## MnGa₄ (space group Im3̄m)
PBE results
density of states within about 0.4 eV of the Fermi level: 0.337 states/eV per atom
largest spin moment on one atom: 1.109 μB
measured: ordered moment 0.8 μB (cubic PtHg4 type, for Mn, 1.5 K, neutron powder diffraction)